Relaxed structures from a DFT study of Be on Ca's site in CaF2 (Fm-3m)

They can include metastable forms and reference structures, such as a clean host or a free molecule. Learned potentials proposed many of the starting structures, and made any amorphous part.

A periodic cell (BeCa19F40, charge +1, atomic moments summing to 0.9 μB), relaxed in r2SCAN with forces of up to 0.19 eV/Å left:
60
Lattice="-2.7192 5.4383 8.1575 8.1575 5.4383 2.7192 -8.1575 5.4383 -2.7192" pbc="T T T"
F -6.914 6.314 -1.815
F -4.194 6.781 -1.369
Ca -2.744 2.734 0.032
Ca -5.479 5.33 -0.027
Ca -2.823 8.042 0.062
F -6.825 6.778 1.185
F 1.409 3.882 1.329
F 1.338 6.632 1.33
F -1.403 6.754 1.345
F -1.387 9.412 1.257
F -4.116 9.467 1.315
F -4.088 4.039 1.434
F -1.347 4.133 1.352
F -4.135 6.714 1.36
F 1.499 9.245 1.514
Ca -2.717 10.866 2.615
Ca -0.062 2.695 2.676
Ca -2.734 5.418 2.743
Ca 2.723 5.387 2.675
Ca -0.008 8.099 2.678
Ca -5.487 8.15 2.655
F 1.322 4.067 4.025
F -4.108 6.816 4.016
F 1.356 6.769 4.048
F 4.008 6.761 4.032
F -6.853 9.498 4.04
F -4.133 9.539 4.01
F -1.371 9.512 3.969
F -4.082 12.235 4.041
F -1.37 4.032 4.132
F -1.373 6.774 4.069
F 1.334 9.481 4.125
F -1.371 12.191 4.088
F 6.65 6.947 4.177
F -9.54 9.787 4.351
Ca -2.734 8.242 5.316
Ca 0.022 5.427 5.361
Ca 2.697 8.128 5.43
Ca -5.47 10.88 5.396
Ca -0.012 10.853 5.378
Ca -2.685 13.505 5.372
F -4.194 6.981 6.624
F -1.526 6.752 6.72
F -1.352 9.507 6.743
F -4.072 9.593 6.744
F 1.319 12.235 6.705
F 1.296 6.781 6.764
F -6.744 9.517 6.781
F 1.356 9.522 6.783
F -1.377 12.295 6.787
F -4.132 12.42 6.764
F 4.076 9.527 7.032
Be -2.011 5.642 7.759
Ca 0.03 8.159 8.094
Ca -2.732 10.864 8.122
Ca 2.638 10.966 8.074
Ca -0.001 13.568 8.174
F 1.552 9.488 9.472
F 1.328 12.223 9.491
F 4.576 10.719 10.367

A periodic cell (BeCa19F40, charge -3, atomic moments summing to 0.4 μB), relaxed in r2SCAN with forces of up to 0.17 eV/Å left:
60
Lattice="-2.7192 5.4383 8.1575 8.1575 5.4383 2.7192 -8.1575 5.4383 -2.7192" pbc="T T T"
Be -8.174 6.252 -1.689
F -5.696 7.915 -0.2
Ca -2.745 2.702 -0.08
Ca -2.855 8.122 -0.072
Ca -5.632 5.576 -0.039
F -4.138 4.08 1.276
F -1.409 6.644 1.277
F 1.292 6.798 1.298
F -1.423 3.888 1.39
F 1.233 4.278 1.387
F -4.048 6.738 1.367
F 3.985 6.786 1.406
F -4.115 9.582 1.365
F -1.595 9.196 1.477
F 1.616 9.296 1.524
F -6.861 6.789 1.651
Ca -2.72 5.378 2.654
Ca 2.694 5.436 2.719
Ca -5.384 8.148 2.676
Ca 0.013 8.213 2.679
Ca -2.631 10.834 2.7
Ca 0.174 2.759 2.826
F 6.63 6.398 3.641
F -4.07 6.739 3.981
F -1.378 6.791 3.955
F 1.354 6.835 4.021
F -9.409 9.437 3.984
F -4.02 9.474 4.046
F -1.353 4.114 4.056
F 4.094 6.817 4.109
F -6.732 9.457 4.057
F -4.024 12.215 4.065
F -1.394 12.304 4.055
F 1.367 4.182 4.18
F -1.369 9.51 4.166
F 1.339 9.526 4.167
Ca -2.704 8.106 5.448
Ca 2.712 8.147 5.415
Ca -5.395 10.836 5.37
Ca -0.013 5.454 5.453
Ca -0.031 10.832 5.497
Ca -2.718 13.637 5.463
F -4.281 6.951 6.533
F -1.115 7.002 6.545
F -6.771 12.121 6.628
F 1.478 6.711 6.709
F -6.695 9.486 6.713
F 4.083 9.489 6.733
F 1.334 9.435 6.83
F -4.048 9.548 6.772
F -4.095 12.217 6.757
F -1.392 12.215 6.77
F -1.38 9.556 6.858
F 1.352 12.189 6.894
Ca 2.71 10.837 8.147
Ca -2.767 10.878 8.125
Ca -0.001 13.602 8.137
Ca -0.204 8.108 8.323
F 3.938 9.399 9.417
F 1.307 9.582 9.469

A periodic cell (BeCa19F40, charge +1, atomic moments summing to 1 μB), relaxed in r2SCAN:
60
Lattice="-2.7192 5.4383 8.1575 8.1575 5.4383 2.7192 -8.1575 5.4383 -2.7192" pbc="T T T"
F -4.197 4.089 -1.334
F -6.666 7.06 -1.181
Ca -0.016 5.446 0.006
Ca -5.484 5.552 0.002
Ca -2.832 2.823 0.097
Ca -2.741 8.145 0.061
F 1.233 10.01 0.942
F -1.407 4.098 1.387
F 4.042 4.09 1.372
F -4.142 4.156 1.386
F 1.335 4.242 1.364
F -1.349 6.733 1.388
F -6.827 6.829 1.442
F 1.409 6.986 1.368
F -4.149 9.544 1.353
F -4.087 6.828 1.463
F -1.494 9.37 1.483
Ca 0.013 2.774 2.719
Ca 2.722 5.476 2.722
Ca -5.456 8.182 2.742
Ca -0.071 8.18 2.71
Ca -2.72 10.859 2.654
Ca -2.742 5.457 2.774
F 1.335 9.533 3.941
F 6.8 6.878 3.982
F -9.696 9.579 4.046
F -4.138 12.205 4.043
F -1.382 12.245 3.995
F -1.376 4.092 4.11
F 1.353 4.105 4.091
F 1.322 6.813 4.057
F 4.052 6.842 4.079
F -6.867 9.528 4.082
F -4.086 9.511 4.089
F -1.37 9.553 4.124
F -1.37 6.829 4.168
F -4.086 6.783 4.347
Be -10.189 10.687 5.085
Ca 0.024 5.445 5.396
Ca -2.677 8.235 5.409
Ca 2.667 8.161 5.412
Ca -5.475 10.868 5.432
Ca -0.014 10.896 5.407
Ca -2.754 13.515 5.358
F 1.307 9.508 6.742
F 1.287 6.811 6.795
F -4.131 9.323 6.804
F -1.378 9.466 6.822
F 4.048 9.494 6.761
F -4.073 12.147 6.784
F -6.744 12.233 6.812
F 1.352 12.225 6.821
F -1.358 12.254 6.774
F -1.422 6.541 7.087
Ca 2.636 10.77 8.111
Ca 0.022 13.593 8.129
Ca -0.004 8.18 8.217
F 3.96 9.335 9.372
F 1.547 12.258 9.507
F 4.556 11.05 10.431

A periodic cell (BeCa38F78), relaxed in r2SCAN:
117
Lattice="-8.1575 5.4383 8.1575 -8.1575 -8.1575 5.4383 8.1575 5.4383 8.1575" pbc="T T T"
F -1.459 -1.461 1.47
Ca -2.69 -0.013 2.699
F 1.358 1.357 3.913
F -4.053 -4.051 4.065
F -1.351 -1.353 4.14
F -4.083 -1.342 4.09
F -4.086 1.371 4.084
F -1.352 1.364 4.152
Ca -5.373 -5.368 5.408
Ca -2.7 -2.693 5.441
Ca -5.434 0.033 5.442
Ca -0.002 -0.002 5.447
Ca -2.737 2.707 5.449
Ca 2.715 2.709 5.405
F -7.038 -7.047 6.244
F 1.361 1.372 6.743
F -6.775 -4.165 6.794
F -4.06 -4.061 6.792
F -6.786 -1.347 6.795
F -4.079 -1.348 6.804
F -4.084 1.361 6.831
F -1.364 1.364 6.824
F -6.792 1.514 6.798
F -4.186 4.077 6.792
F -1.409 4.088 6.791
F 1.325 4.08 6.777
F 3.999 4.09 6.783
F -1.356 -1.357 6.862
F -7.038 4.649 7.037
Ca -8.22 -5.445 8.139
Ca -0.004 2.74 8.136
Ca -5.434 -2.726 8.161
Ca -8.147 -0.001 8.161
Ca -2.721 -0.001 8.179
Ca -5.44 2.728 8.229
F -9.526 -4.087 9.512
F -6.806 -4.091 9.502
F -4.073 -4.096 9.506
F -9.505 -1.373 9.514
F -6.781 -1.391 9.517
F -4.072 -1.383 9.525
F -9.495 1.317 9.505
F -6.773 1.277 9.518
F -4.064 1.361 9.541
F -1.346 1.379 9.514
F 1.372 1.385 9.476
F -4.006 4.082 9.511
F -1.345 4.085 9.513
F 1.342 4.096 9.51
F 4.041 4.098 9.504
F -1.36 -1.347 9.632
F -6.655 3.916 9.666
Ca 0.036 0.065 10.813
Ca -2.699 -2.79 10.887
Ca -8.156 -2.723 10.863
Ca -10.848 0.019 10.86
Ca -5.411 -0.013 10.896
Ca -8.164 2.744 10.855
Ca -2.707 2.703 10.891
Ca 2.734 2.758 10.859
Ca -5.449 5.37 10.855
Ca -0.009 5.447 10.875
F -12.178 -1.352 12.23
F -9.479 -1.358 12.232
F -6.747 -1.363 12.232
F -3.908 -1.36 12.235
F -1.348 1.259 12.228
F -9.514 1.363 12.235
F -6.785 1.357 12.249
F 1.37 1.424 12.226
F -1.353 4.044 12.235
F -4.075 4.061 12.226
F 1.361 4.115 12.238
F -4.085 6.772 12.222
F -1.376 6.797 12.23
F 1.335 6.812 12.247
F -4.064 1.349 12.262
F -6.795 4.09 12.302
F -0.798 -1.601 12.483
Ca -10.881 -2.714 13.589
Ca -5.441 -2.718 13.594
Ca -8.15 0.012 13.588
Ca -5.437 2.712 13.602
Ca 0.017 2.722 13.594
Ca -2.719 5.432 13.594
Ca -0.067 8.175 13.607
Ca -2.699 -0.009 13.664
F -1.514 9.363 14.817
F -9.564 -1.354 14.945
F -12.345 -1.347 14.945
F -9.509 1.358 14.938
F -1.34 1.422 14.941
F -4.071 4.078 14.947
F -1.344 4.074 14.947
F -4.07 6.808 14.934
F -4.155 -1.354 14.951
F -6.838 -1.348 14.958
F -6.794 1.364 14.999
F -4.069 1.357 14.975
F -6.792 4.081 14.968
F -1.346 6.733 14.955
F -1.515 -1.221 15.113
Ca -10.892 -0.011 16.303
Ca -5.448 -0.007 16.333
Ca -8.152 2.725 16.327
Ca -2.704 2.73 16.306
Ca -5.419 5.464 16.286
Ca -2.69 8.188 16.329
F -9.512 1.36 17.605
F -6.789 4.088 17.633
F -4.068 1.37 17.669
F -4.061 4.1 17.652
F -4.074 6.807 17.674
F -6.788 1.362 17.783
Ca -5.377 2.75 18.976
F -6.615 4.269 20.222
Be -7.565 3.314 21.167

A periodic cell (BeCa38F78, charge +2), relaxed in r2SCAN:
117
Lattice="-8.1575 5.4383 8.1575 -8.1575 -8.1575 5.4383 8.1575 5.4383 8.1575" pbc="T T T"
F -1.485 -1.46 1.513
Ca -2.773 -0.117 2.786
F -1.355 1.357 3.856
F -4.077 -4.091 4.115
F -4.101 -1.409 4.113
F -4.082 1.325 4.083
F -1.381 -1.363 4.205
F 1.357 1.372 4.175
Ca -5.44 -0.028 5.438
Ca 0.005 -0.005 5.444
Ca -2.695 2.701 5.387
Ca -5.403 -5.417 5.511
Ca -2.718 -2.747 5.502
Ca 2.729 2.704 5.475
F -1.36 1.348 6.722
F -4.072 -4.085 6.843
F -6.8 -3.982 6.796
F -4.073 -1.354 6.81
F -6.818 -1.319 6.793
F -4.058 1.349 6.787
F -6.783 1.392 6.78
F 1.362 1.352 6.831
F -4.121 4.059 6.764
F -1.372 4.071 6.776
F 1.381 4.091 6.807
F 4.122 4.07 6.815
F -1.345 -1.374 6.931
F -6.641 -6.583 6.99
Be -7.28 5.194 7.8
Ca -5.382 2.667 8.124
Ca -0.004 2.733 8.125
Ca -2.721 5.425 8.139
Ca -8.039 -5.365 8.227
Ca -5.452 -2.682 8.151
Ca -8.167 0.022 8.156
Ca -2.715 0 8.159
Ca 2.747 5.423 8.169
F -6.918 4.538 9.106
F -9.479 -4.065 9.52
F -4.099 -4.11 9.497
F -9.51 -1.366 9.518
F -4.083 -1.362 9.514
F -6.8 -1.28 9.515
F -9.52 1.309 9.531
F -4.071 1.349 9.501
F -1.344 1.348 9.487
F 1.369 1.363 9.506
F -6.802 1.526 9.521
F -4.176 4.063 9.51
F -1.405 4.059 9.498
F 1.341 4.06 9.511
F 4.015 4.063 9.538
F -6.759 -4.026 9.554
F -1.346 -1.391 9.787
Ca -2.837 -2.803 10.781
Ca 0.053 0.081 10.803
Ca -8.142 -2.689 10.893
Ca -10.877 -0.015 10.906
Ca -5.457 0.039 10.86
Ca -8.251 2.713 10.916
Ca -2.745 2.73 10.854
Ca 2.714 2.689 10.896
Ca 0.003 5.388 10.853
Ca -5.432 5.511 10.886
F -6.822 4.096 12.107
F -12.309 -1.375 12.221
F -9.511 -1.364 12.248
F -6.714 -1.35 12.242
F -3.889 -1.341 12.217
F -1.39 1.19 12.204
F 1.36 1.243 12.241
F -6.826 1.368 12.238
F -4.138 1.413 12.217
F -1.37 3.998 12.23
F 1.346 4.016 12.237
F -4.09 4.101 12.228
F -1.348 6.736 12.223
F 1.368 6.748 12.209
F -9.533 1.35 12.272
F -4.068 6.805 12.254
F -1.03 -2.556 13.167
Ca 0.024 8.06 13.511
Ca -8.138 -0.01 13.613
Ca -2.881 0.156 13.599
Ca -0.002 2.693 13.591
Ca -5.491 2.767 13.58
Ca -2.727 5.424 13.595
F -0.964 -1.165 14.085
F -12.165 -1.382 14.941
F -9.476 -1.388 14.95
F -6.726 -1.377 14.949
F -4.082 4.077 14.949
F -1.353 4.052 14.946
F -1.339 9.538 14.938
F 1.261 9.554 14.916
F -3.911 -1.355 14.965
F -1.374 1.215 14.965
F -9.497 1.342 14.998
F -6.795 1.357 14.979
F -4.126 1.409 14.959
F -6.814 4.078 14.963
F -4.064 6.79 14.985
F -1.363 6.868 14.95
Ca -10.858 -0.04 16.308
Ca -5.419 -0.03 16.311
Ca -2.697 2.727 16.32
Ca -5.421 5.436 16.305
Ca -8.141 2.692 16.355
Ca -2.744 8.128 16.403
F -4.044 1.335 17.642
F -9.518 1.316 17.719
F -6.768 1.323 17.691
F -4.059 4.062 17.656
F -4.087 6.771 17.711
F -6.778 4.074 17.764
Ca -5.351 2.691 18.948
F -6.883 3.778 20.687

A periodic cell (BeCa38F78, charge -2), relaxed in r2SCAN:
117
Lattice="-8.1575 5.4383 8.1575 -8.1575 -8.1575 5.4383 8.1575 5.4383 8.1575" pbc="T T T"
F -2.501 -2.492 2.509
Ca -2.757 -0.18 2.74
F -1.371 1.366 4.049
F -4.111 -4.127 4.107
F -4.088 1.339 4.08
F -4.169 -1.357 4.175
F -1.291 -1.273 4.241
F 1.36 1.371 4.151
Ca -5.461 -5.497 5.444
Ca -2.702 -2.731 5.353
Ca -2.724 2.693 5.426
Ca -5.449 0.005 5.457
Ca 0.017 0.033 5.474
Ca 2.744 2.707 5.459
F -6.71 3.956 6.662
F -6.809 -4.056 6.795
F -4.071 -4.086 6.787
F -6.782 -1.403 6.774
F -4.059 -1.37 6.813
F -6.768 1.302 6.799
F -4.06 1.346 6.811
F -1.36 1.361 6.812
F 1.376 1.374 6.843
F -4.035 4.069 6.784
F -1.356 4.059 6.786
F 1.311 4.083 6.791
F 3.941 4.127 6.806
F -6.691 -6.698 6.923
F -1.36 -1.352 6.889
Ca -5.417 -2.745 8.138
Ca -8.132 -0.06 8.123
Ca -8.114 -5.461 8.165
Ca -2.725 -0.018 8.185
Ca -0.002 2.719 8.173
Ca -5.491 2.75 8.151
Be 6.986 5.616 8.497
F -9.441 1.26 9.375
F -9.511 -4.09 9.512
F -6.78 -4.09 9.521
F -4.077 -4.106 9.504
F -9.521 -1.395 9.513
F -6.779 -1.412 9.505
F -4.083 -1.386 9.521
F -6.801 1.283 9.492
F -1.354 1.349 9.527
F -4.071 1.352 9.519
F 1.347 1.352 9.533
F -4.018 4.077 9.493
F -1.366 4.073 9.511
F 1.291 4.081 9.51
F 3.854 4.161 9.494
F -1.37 -1.358 9.672
F -6.645 3.906 9.677
Ca -5.458 0.022 10.845
Ca -10.86 0.091 10.838
Ca -8.281 2.79 10.793
Ca -5.474 5.423 10.841
Ca -2.737 -2.81 10.899
Ca -8.165 -2.729 10.863
Ca 0.072 -0.027 10.89
Ca -2.73 2.715 10.853
Ca 2.768 2.711 10.882
Ca -0.004 5.424 10.871
F -12.178 -1.364 12.215
F -9.49 -1.369 12.208
F -6.791 -1.341 12.21
F -4.047 -1.31 12.212
F -1.375 1.223 12.228
F -6.794 1.382 12.205
F -4.082 1.377 12.236
F 1.349 1.396 12.239
F -1.371 4.021 12.226
F -4.074 4.07 12.22
F 1.332 4.082 12.228
F -4.082 6.787 12.224
F -1.37 6.771 12.178
F 1.357 6.781 12.221
F -9.459 1.299 12.254
F -6.808 4.111 12.29
F -1.327 -1.762 12.574
Ca -10.864 -2.716 13.564
Ca -5.474 -2.682 13.576
Ca -8.145 0.008 13.573
Ca -2.788 0.039 13.621
Ca -5.471 2.74 13.56
Ca 0 2.686 13.585
Ca -2.715 5.445 13.594
Ca 0.002 8.133 13.601
F -1.707 9.101 14.594
F -12.182 -1.379 14.935
F -9.488 -1.363 14.925
F -1.317 -1.299 14.904
F -9.514 1.364 14.903
F -6.795 1.363 14.93
F -1.366 3.983 14.939
F -4.084 4.074 14.936
F -1.263 6.606 14.874
F -6.799 -1.347 14.953
F -4.073 -1.324 14.968
F -1.382 1.331 14.96
F -4.105 1.382 14.954
F -6.797 4.083 14.954
F -4.05 6.806 14.956
Ca -10.869 -0.009 16.287
Ca -5.442 -0.008 16.329
Ca -8.159 2.716 16.303
Ca -2.729 2.714 16.327
Ca -5.423 5.428 16.305
Ca -2.705 8.263 16.45
F -9.507 1.381 17.55
F -6.796 1.362 17.612
F -6.803 4.073 17.621
F -4.154 6.745 17.637
F -4.075 1.34 17.671
F -4.077 4.06 17.664
Ca -5.465 2.709 19.07
F -6.694 4.179 20.286

A periodic cell (BeCa38F78, charge -3, atomic moments summing to 0.4 μB), relaxed in r2SCAN:
117
Lattice="-8.1575 5.4383 8.1575 -8.1575 -8.1575 5.4383 8.1575 5.4383 8.1575" pbc="T T T"
F -2.506 -2.479 2.506
Ca -2.734 -0.155 2.649
F -4.106 -4.115 4.11
F -4.092 1.363 4.096
F -1.369 1.381 4.062
F -4.161 -1.34 4.169
F -1.283 -1.267 4.24
F 1.36 1.378 4.157
Ca -2.694 -2.707 5.333
Ca -2.716 2.697 5.425
Ca -5.434 -5.478 5.455
Ca -5.431 0.011 5.451
Ca 0.016 0.041 5.471
Ca 2.738 2.712 5.455
F -6.682 3.958 6.65
F -4.059 -4.064 6.791
F -6.802 -4.036 6.801
F -6.776 -1.397 6.775
F -4.055 -1.36 6.814
F -6.729 1.307 6.801
F -4.038 1.352 6.816
F -1.352 1.37 6.822
F -4.021 4.081 6.788
F -1.358 4.066 6.79
F 1.287 4.091 6.801
F 3.868 4.118 6.783
F -6.632 -6.66 6.947
F -1.361 -1.338 6.883
F 1.375 1.383 6.852
Ca -8.128 -0.055 8.122
Ca -5.471 2.757 8.149
Ca -8.117 -5.472 8.15
Ca -5.407 -2.736 8.15
Ca -2.718 -0.013 8.198
Ca 0 2.724 8.187
Be 6.837 5.603 8.414
F -9.465 1.263 9.346
F -9.505 -4.084 9.517
F -6.78 -4.086 9.52
F -4.071 -4.082 9.51
F -9.515 -1.392 9.515
F -6.778 -1.411 9.507
F -4.085 -1.365 9.515
F -6.812 1.275 9.478
F -4.071 1.368 9.52
F -1.358 1.353 9.54
F -3.976 4.101 9.492
F -1.361 4.084 9.52
F 1.265 4.088 9.52
F 3.777 4.149 9.548
F 1.327 1.345 9.552
F -1.377 -1.35 9.654
F -6.528 3.845 9.752
Ca -8.291 2.836 10.75
Ca -5.467 0.046 10.842
Ca -10.853 0.118 10.823
Ca -8.157 -2.725 10.868
Ca 0.05 -0.061 10.943
Ca -2.724 2.72 10.869
Ca 2.743 2.708 10.903
Ca -5.455 5.436 10.855
Ca -0.002 5.441 10.871
Ca -2.733 -2.788 10.993
F -12.141 -1.351 12.216
F -9.476 -1.357 12.206
F -6.794 -1.33 12.212
F -4.095 -1.254 12.168
F -9.453 1.312 12.242
F -1.384 1.254 12.24
F -6.787 1.396 12.209
F -4.083 1.394 12.24
F -1.362 4.042 12.232
F -4.059 4.087 12.227
F 1.329 4.093 12.242
F -4.079 6.807 12.225
F -1.369 6.789 12.16
F 1.356 6.793 12.229
F 1.337 1.398 12.265
F -6.79 4.137 12.321
F -1.163 -1.632 12.47
Ca -10.845 -2.7 13.568
Ca -5.425 -2.652 13.588
Ca -8.139 0.024 13.566
Ca -2.785 -0.025 13.626
Ca -5.461 2.749 13.564
Ca -0.013 2.692 13.596
Ca -2.712 5.465 13.599
Ca 0.01 8.141 13.612
F -1.81 8.977 14.497
F -1.189 6.556 14.817
F -12.154 -1.358 14.94
F -9.484 -1.343 14.922
F -1.315 -1.272 14.907
F -9.509 1.383 14.894
F -6.797 1.381 14.933
F -4.085 4.086 14.945
F -6.815 -1.33 14.958
F -4.149 -1.262 15.018
F -1.378 1.337 14.965
F -4.101 1.4 14.959
F -1.373 3.976 14.951
F -6.794 4.096 14.969
F -4.05 6.804 14.959
Ca -10.856 0.024 16.302
Ca -5.455 0.02 16.343
Ca -8.161 2.736 16.308
Ca -2.725 2.712 16.324
Ca -5.425 5.444 16.317
Ca -2.727 8.373 16.465
F -9.486 1.404 17.547
F -6.794 1.382 17.618
F -6.806 4.077 17.635
F -4.069 1.355 17.679
F -4.069 4.074 17.661
F -4.172 6.76 17.651
Ca -5.443 2.72 19.069
F -6.611 4.208 20.276

A periodic cell (BeCa38F78, charge -1, atomic moments summing to 0.3 μB), relaxed in r2SCAN:
117
Lattice="-8.1575 5.4383 8.1575 -8.1575 -8.1575 5.4383 8.1575 5.4383 8.1575" pbc="T T T"
F -1.462 -1.474 1.459
Ca -2.703 -0.027 2.694
F 1.359 1.341 3.911
F -4.061 1.323 4.047
F -4.065 -4.051 4.056
F -4.092 -1.356 4.087
F -1.352 -1.36 4.129
F -1.358 1.353 4.154
Ca -5.373 -5.376 5.399
Ca -2.714 -2.696 5.428
Ca -0.012 0.002 5.436
Ca -5.459 0.062 5.447
Ca -2.79 2.709 5.449
Ca 2.71 2.696 5.406
F -7.086 -6.972 6.286
F 1.356 1.358 6.745
F -6.785 -4.187 6.792
F -4.063 -4.071 6.788
F -6.805 -1.429 6.792
F -4.093 -1.369 6.799
F -1.376 -1.344 6.841
F -4.056 1.316 6.845
F -1.368 1.357 6.825
F -1.36 4.08 6.788
F 1.342 4.069 6.778
F 3.998 4.078 6.78
F -6.879 1.269 6.867
F -4.013 4.147 6.864
Ca -8.232 -5.465 8.14
Ca -5.485 2.74 8.089
Ca -0.01 2.733 8.125
Ca -5.444 -2.739 8.151
Ca -8.177 -0.045 8.175
Ca -2.74 -0.01 8.179
F -9.524 -4.097 9.503
F -6.814 -4.111 9.498
F -4.091 -4.108 9.5
F -9.531 -1.404 9.524
F -6.792 -1.413 9.518
F -4.086 -1.399 9.518
F -9.517 1.296 9.512
F -6.805 1.271 9.522
F -4.076 1.352 9.523
F -1.352 1.374 9.505
F 1.371 1.389 9.473
F -4.009 4.085 9.518
F -1.344 4.077 9.511
F 1.344 4.087 9.501
F 4.036 4.088 9.492
F -1.382 -1.34 9.633
F -6.653 3.904 9.651
Ca 0.031 0.064 10.808
Ca -8.161 2.725 10.835
Ca -5.45 5.341 10.846
Ca -2.706 -2.81 10.878
Ca -8.159 -2.745 10.867
Ca -10.874 -0.007 10.861
Ca -5.423 0 10.864
Ca -2.734 2.702 10.87
Ca 2.731 2.76 10.857
Ca -0.016 5.438 10.872
F -9.479 -1.362 12.229
F -6.748 -1.364 12.221
F -3.921 -1.367 12.222
F -12.192 -1.343 12.246
F -6.792 1.348 12.234
F -1.365 1.267 12.216
F -9.526 1.355 12.23
F 1.365 1.418 12.215
F -1.371 4.041 12.228
F -4.082 4.054 12.235
F 1.352 4.096 12.228
F -4.095 6.764 12.219
F -1.373 6.789 12.233
F 1.305 6.768 12.204
F -4.074 1.342 12.252
F -6.805 4.079 12.297
F -0.853 -1.514 12.516
Be 0.532 -2.053 13.056
Ca -10.862 -2.703 13.604
Ca -5.444 -2.716 13.589
Ca -8.154 0.009 13.581
Ca -5.446 2.702 13.599
Ca 0.004 2.715 13.578
Ca -2.715 5.445 13.595
Ca 0.058 8.185 13.64
Ca -2.712 -0.017 13.659
F -1.515 9.354 14.797
F -6.847 -1.358 14.942
F -4.171 -1.357 14.94
F -9.524 1.362 14.923
F -6.806 1.359 14.946
F -1.343 1.408 14.934
F -4.081 4.075 14.944
F -1.364 4.057 14.938
F -4.095 6.793 14.938
F -12.355 -1.345 14.959
F -9.56 -1.347 14.956
F -4.078 1.353 14.958
F -6.803 4.084 14.956
F -1.369 6.727 14.969
F -1.542 -1.229 15.122
F 0.992 10.156 15.296
Ca -10.88 -0.013 16.32
Ca -8.179 2.738 16.297
Ca -2.723 2.717 16.302
Ca -5.426 5.43 16.307
Ca -2.686 8.17 16.309
Ca -5.465 -0.008 16.372
F -9.534 1.371 17.596
F -6.876 1.43 17.604
F -4.044 1.378 17.629
F -6.82 4.1 17.638
F -4.088 4.066 17.668
F -4.086 6.797 17.671
Ca -5.436 2.594 19.023
F -6.642 4.271 20.238

A periodic cell (BeCa38F78, charge +1, atomic moments summing to 0.9 μB), relaxed in r2SCAN:
117
Lattice="-8.1575 5.4383 8.1575 -8.1575 -8.1575 5.4383 8.1575 5.4383 8.1575" pbc="T T T"
Ca -2.754 0.028 2.757
F 1.346 1.345 3.835
F -1.354 -1.351 3.946
F -4.049 -4.048 4.032
F -4.086 -1.347 4.077
F -4.097 1.363 4.096
F -1.393 1.383 4.119
Ca -5.372 -5.37 5.335
Ca -2.704 -2.705 5.419
Ca -0.008 -0.007 5.416
Ca 2.714 2.72 5.403
Ca -5.45 -0.008 5.452
Ca -2.768 2.728 5.478
F -7.949 -7.459 5.677
F -1.359 -1.357 6.728
F 1.353 1.358 6.704
F -6.805 -4.301 6.789
F -4.076 -4.074 6.756
F -6.804 -1.421 6.801
F -4.086 -1.371 6.788
F -6.8 1.368 6.795
F -4.099 1.361 6.821
F -1.365 1.363 6.795
F -4.216 4.085 6.82
F -1.416 4.083 6.816
F 1.357 4.07 6.788
F 4.098 4.058 6.777
F -7.148 4.039 7.186
Ca -5.447 -2.744 8.15
Ca -2.728 -0.002 8.14
Ca -0.001 2.717 8.144
Ca -8.263 -5.368 8.23
Ca -8.153 -0.005 8.164
Ca -5.441 2.695 8.238
Ca -2.744 5.435 8.167
F -9.162 4.051 9.194
F -1.369 -1.369 9.428
F -6.838 -4.082 9.521
F -4.105 -4.084 9.491
F -6.806 -1.387 9.517
F -4.105 -1.36 9.496
F -9.518 -1.345 9.517
F -6.81 1.304 9.53
F -4.079 1.344 9.539
F -9.521 1.398 9.52
F -1.364 1.353 9.506
F 1.351 1.364 9.481
F -3.987 4.064 9.542
F -1.32 4.077 9.513
F 1.398 4.083 9.507
F 4.19 4.083 9.513
F -9.563 -4.052 9.554
F -6.615 3.984 9.716
Ca -2.75 -2.663 10.849
Ca 2.717 2.733 10.848
Ca -8.173 -2.706 10.904
Ca -10.845 0.018 10.862
Ca -5.448 -0.018 10.891
Ca -0.035 -0.006 10.872
Ca -8.088 2.699 10.897
Ca -2.683 2.694 10.887
Ca -0.005 5.431 10.87
Ca -5.352 5.311 10.971
F -1.537 -1.196 12.054
F -4.148 -1.378 12.242
F -12.194 -1.342 12.223
F -4.075 1.345 12.247
F 1.376 1.376 12.211
F -1.346 4.095 12.245
F 1.363 4.081 12.232
F -4.073 6.773 12.249
F -1.369 6.796 12.232
F 1.346 6.799 12.241
F -9.522 -1.354 12.253
F -6.826 -1.366 12.256
F -6.783 1.342 12.275
F -9.494 1.366 12.252
F -1.335 1.409 12.251
F -4.038 4.025 12.288
F -6.78 4.06 12.345
Ca -5.441 -2.722 13.589
Ca -8.171 -0.007 13.62
Ca -2.719 -0.006 13.56
Ca -5.432 2.685 13.647
Ca -0.002 2.708 13.588
Ca -2.709 5.429 13.61
Ca -0.02 8.123 13.573
F -4.091 6.792 14.944
F -12.478 -1.368 14.953
F -9.604 -1.361 14.968
F -6.813 -1.362 14.965
F -4.079 -1.362 14.97
F -1.392 -1.35 15.044
F -6.808 1.346 15.018
F -4.079 1.345 14.978
F -9.532 1.357 14.978
F -1.374 1.373 14.972
F -6.813 4.071 14.994
F -4.086 4.082 14.971
F -1.352 4.096 14.96
F -1.366 6.856 14.958
F -1.324 9.718 15.008
Be -0.23 10.088 16.111
Ca -10.916 0.002 16.317
Ca -5.442 -0.002 16.334
Ca -8.172 2.715 16.326
Ca -2.738 2.736 16.317
Ca -5.46 5.441 16.305
Ca -2.755 8.125 16.296
F -9.541 1.341 17.714
F -4.093 1.371 17.688
F -6.802 4.075 17.694
F -4.082 4.097 17.676
F -4.087 6.803 17.655
F -6.801 1.357 17.801
Ca -5.411 2.756 19.014
F -6.703 4.104 20.362
